Calculated properties

zincblende InP / GFN1-xTB (tight binding) / volume per atom 27 Å³/atom; vs lab value: volume = 25.03 Å³/atom (diffraction)
V2Se5 (space group No. 139), under 3 GPa pressure / DFT (PBEsol) / calculated electronic band gap 0.0 eV
Sr2RuFeO6 (space group No. 123), +1.5% axial strain in the [110] direction / rSCAN / average DOS within approximately ±0.2 eV of the Fermi level 0.179 states/eV per atom / degree of spin polarisation around EF -27.86 % / maximum spin magnetic moment on a single atom 3.607 μ_B
LuPt2Ni2In4 (space group No. 194) / DFT (PBE) / maximum spin magnetic moment on a single atom 0.000 μ_B
GeTe, isolated sheet / HSE06@PBE / calculated direct gap Eg,dir 0.996 eV
CsSbP2O8 (space group P-3), -1.6% uniaxial strain along [0001] / r2SCAN meta-GGA / harmonic mean of the directional hole effective masses 2.327 m₀
CaPd2Ge2 (space group I4/mmm) / DFT (PBEsol) / crystal density 7.193 g/cc / ⟨dNN⟩ 2.642 Å / unit-cell edge length a 4.254 Å / unit cell dimension c 10.16 Å / mean distance d_avg of the 4 nearest atoms from the Pd site 2.489 Å; vs lab value: a = 4.322, c = 9.967 Å (ThCr2Si2-type tetragonal, 300 K, powder XRD)
Mg2GeHfO6 (space group No. 146) / DFT (PBE) / electron effective mass 0.45 m₀
Hf3Se5S, isolated sheet, under an in-plane biaxial strain of +1.6% / DFT (PBE) / electron affinity χ 4.9 eV
CdIn2GeO6 (space group P-6m2), at 7.5 GPa / r2SCAN meta-GGA / unit-cell edge length a 3.463 Å / unit cell dimension c 12.01 Å / crystal density 6.799 g/cc / ⟨dNN⟩ 1.970 Å / d_min(Cd–first shell) 2.000 Å / longest Cd bond length in the first coordination shell 2.000 Å
Pd2CoNiO4 (space group No. 10), -1.5% axial strain in the [001] direction / DFT (PBEsol) / unit-cell edge length a 4.922 Å / unit cell dimension b 2.845 Å / unit cell dimension c 6.032 Å / crystal density 8.006 g/cc / ⟨dNN⟩ 1.908 Å / d_min(Pd–first shell) 1.964 Å
NbMoSSe3 (space group No. 156) / DFT (PBE) (remark: doubtful: it includes the strain energy of another functional's geometry) / ΔEf -0.8 eV atom⁻¹
HfRuN2 (space group No. 156) / DFT-LDA (remark: doubtful: it includes the strain energy of another functional's geometry) / ΔEf -0.9 eV atom⁻¹
ZnGa2S4 (space group No. 40) / DFT (PBEsol) / ΔEf -0.7 eV atom⁻¹
CuInTe2 (space group I-42d) / PET-OMAD-S (machine-learned potential) / elastic tensor component C44 25.77 GPa / ν_VRH 0.333 / speed of sound (longitudinal, polycrystalline) 3.467 km s⁻¹ / vt (polycrystal) 1.735 km s⁻¹ / Debye temperature (elastic) 187.0 K; vs lab value: Poisson's ratio = 0.313, longitudinal speed of sound = 3.52 km/s (at room temperature, by ultrasonic pulse-echo, on a polycrystal), transverse speed of sound = 1.853 km/s (polycrystal, 295 K, ultrasonic pulse-echo), Debye temperature = 195 K (calorimetric, specific heat)
tetragonal TlInTe2 / r2SCAN meta-GGA / lowest zone-center optical phonon frequency (negative if imaginary) 15.48 cm^-1
Cd2ZnSe3 (space group No. 156) / Stillinger-Weber (force field) / modulus of rigidity (Hill average) 30.11 GPa / Young's modulus (Voigt–Reuss–Hill average) 77.00 GPa / elastic tensor component C11 107.9 GPa / elastic tensor component C12 39.79 GPa / elastic tensor component C13 32.85 GPa / elastic tensor component C33 96.34 GPa
Zn3S2Se (space group No. 156), under 3 GPa pressure / HSE06@PBE / calculated direct gap Eg,dir 2.854 eV
Ti (space group No. 229) / DFT (PBE) / average DOS within approximately ±0.2 eV of the Fermi level 2.300 states/eV per atom / avg. Fermi velocity vF 2.957 10⁵ m/s
MoRuN (space group I-4m2), at 12 GPa / r2SCAN meta-GGA / unit-cell edge length a 4.106 Å / unit cell dimension c 8.023 Å / crystal density 10.36 g/cc / ⟨dNN⟩ 2.049 Å / d_min(Ru–first shell) 2.058 Å / longest Ru bond length in the first coordination shell 2.146 Å
BaPbHf2O6 (space group No. 123), under 5 GPa pressure / revPBE (remark: doubtful) / harmonic mean of the directional hole effective masses 1.585 m₀
Ce3ZrO8 (space group C2/m) / DFT (PBEsol) (remark: doubtful) / harmonic mean of the directional hole effective masses 1.742 m₀
CoNi3GeSi3 (space group No. 6), (001)-plane biaxial strain: +2.4% / DFT (PBEsol) / average DOS within approximately ±0.2 eV of the Fermi level 0.285 states/eV per atom
TiGeO4 (space group No. 113) / r2SCAN meta-GGA / calculated electronic band gap 2.0 eV